First-principles data

BaPdAuGa [R3m], at the lattice parameters of BaPdCuGa
functional: r2SCAN
bulk modulus B0: 75 GPa

C6H6N4O2 [P-1], (100)-plane biaxial strain: -1%
functional: rVV10
remark: doubtful
harmonic mean of the directional hole effective masses: 4.211 mₑ

SbGaO3 [Cm]
functional: r2SCAN
lattice parameter a: 5.347 Å
lattice constant b: 5.282 Å
c-axis length: 4.647 Å
theoretical density: 6.075 g/cm^3
mean NN distance: 1.918 Å
conventional unit-cell parameter β: 94.08 deg

ZrB12 [Fm-3m], (111)-plane biaxial strain: -1.2%
functional: OFR2
volume: 7.7 Å³ per atom
measured: unstrained ZrB12 (Fm-3m): volume 7.82 Å³/atom (293 K, diffraction)

Mn2FeCoNi2 [P3m1], sheared by +1.5% between the [11-20] and [1-100] axes
functional: PBEsol
net magnetic moment μ: 1.93 μ_B/atom

Ta3Pb [I-42m]
functional: LDA
calculated Eg: 0.00 eV
measured: Ta3Pb (Pm-3n): band gap 0 eV (a metal, no gap)

C5H10F6N2O4Se2 [P21/c]
functional: rVV10
bulk modulus B0: 10 GPa

Zr6IrSb2 [P-62m], (0001)-plane biaxial strain: +1.2%
functional: MS-PBEl
near-Fermi-level density of states (DOS, window half-width ≈ 0.2 eV): 0.687 states/eV per atom

L12 TiPd3
functional: HSEsol
near-Fermi-level density of states (DOS, window half-width ≈ 0.2 eV): 0.241 states/eV per atom
mean Fermi velocity ⟨vF⟩: 4.490 10⁵ m/s

ZrPd2Sb [P63/mmc]
functional: PBEsol
bulk modulus B0: 156 GPa

CoPdSi2 [Pmc21]
functional: LAK
volume: 13.4 Å³ per atom

LaCN2Cl [P21/m], (001)-plane biaxial strain: -2.4%
functional: PBEsol
lattice parameter a: 5.181 Å
lattice constant b: 3.889 Å
c-axis length: 7.629 Å
theoretical density: 4.714 g/cm^3
mean NN distance: 1.831 Å
shortest Cl–neighbor distance in the first coordination shell: 3.005 Å
measured: LaCN2Cl (P21/m): a = 5.33, b = 4.03, c = 7.545 Å (single crystal, 293 K, single-crystal X-ray diffraction, on the paper's own axes)

Hf2Ti2NbN5 [R-3m]
functional: PBEsol
elastic modulus C33: 464.7 GPa
elastic modulus C44: 215.8 GPa
polycrystalline Poisson's ratio ν (Hill average): 0.254
longitudinal wave speed cL in a polycrystal: 7.250 km/s
vt (polycrystal): 4.165 km/s
Debye temperature derived from elastic moduli: 630.5 K

FeCo3Ni3 [P63/m], (0001)-plane biaxial strain: -2.4%
functional: r2SCAN
volume: 10.3 Å³ per atom

CS2 [Cmce]
functional: LDA
remark: doubtful: it relaxed to a cell whose proportions differ from the given one's by over 8%
volume: 21.9 Å³ per atom

VTi5ZrN7 [R3m]
functional: SevenNet-l3i5 (machine-learned potential)
ΔEf: -1.63 eV atom⁻¹

BaRhIrSn2 [I-4m2], (100)-plane biaxial strain: +2.4%
functional: HSE06
volume: 24.7 Å³ per atom

TaCuSi [P63/mmc]
functional: PBEsol
elastic modulus C33: 244.1 GPa
elastic modulus C44: 130.3 GPa
polycrystalline Poisson's ratio ν (Hill average): 0.288
longitudinal wave speed cL in a polycrystal: 5.581 km/s
vt (polycrystal): 3.045 km/s
Debye temperature derived from elastic moduli: 420.0 K

Ni5GaP [P4/mmm], +1.6% biaxial strain in (100), no Poisson relaxation
functional: HSE12
near-Fermi-level density of states (DOS, window half-width ≈ 0.2 eV): 0.088 states/eV per atom
E(ε) − E(0): 7.908 meV atom⁻¹
mean in-plane normal stress in the tension-positive convention: 6.712 GPa

ScIn2S4 [Imma], sheared by +1.5% between the [100] and [001] axes
functional: PBEsol
near-Fermi-level density of states (DOS, window half-width ≈ 0.4 eV): 0.396 states/eV per atom
E(ε) − E(0): 0.401 meV atom⁻¹
shearing stress: 0.378 GPa

Cu6In2SnSb [Pmm2], on the lattice of Ni6In2SnSb
functional: r2SCAN
mean NN distance: 2.477 Å
mean distance between the copper site and the 11 closest atoms: 2.673 Å

GaAl4PAs4 [R3m]
functional: r2SCAN
effective mass of electrons: 0.34 mₑ

MgCd3STe3 [P3m1]
functional: HSE06
calculated minimum direct energy gap: 1.630 eV

Ge3SeTe2 [Pmmn], +2% biaxial strain in the (100) plane
functional: HSE12
calculated Eg: 0.65 eV

Au3Cu [Pmmn]
functional: r2SCAN
lattice parameter a: 4.692 Å
lattice constant b: 5.593 Å
c-axis length: 4.932 Å
theoretical density: 16.79 g/cm^3
mean NN distance: 2.786 Å
shortest Cu–neighbor distance in the first coordination shell: 2.797 Å

Sb4TeSe3Cl4 [P3m1]
functional: PET-OMAD-S+D3(BJ) (machine-learned potential)
volume: 26.7 Å³ per atom

TiV5W2 [I4/mmm]
functional: WC
near-Fermi-level density of states (DOS, window half-width ≈ 0.2 eV): 1.550 states/eV per atom

Zr2Pt3 [Cmcm]
functional: PBEsol
ΔEf: -1.06 eV atom⁻¹

CoV2Si2 [P4/mbm]
functional: PBEsol
net magnetic moment μ: 0.22 μ_B/atom

Gd2C [R-3m], ε_[0001] = -1%, uniaxial
functional: HSE06
near-Fermi-level density of states (DOS, window half-width ≈ 0.2 eV): 0.351 states/eV per atom
spin polarization near the Fermi level: 17.61 %
largest on-site spin moment: 7.179 μ_B
E(ε) − E(0): 0.253 meV atom⁻¹
axial stress under uniaxial loading (tensile positive): -0.619 GPa

Li2HAsS4 [P1]
functional: LDA
effective mass of electrons: 0.95 mₑ

W2CrSe4Te2 [P3m1], +1.5% biaxial strain in (0001), no Poisson relaxation
functional: GW (G₀W₀@PBE)
calculated Eg: 0.63 eV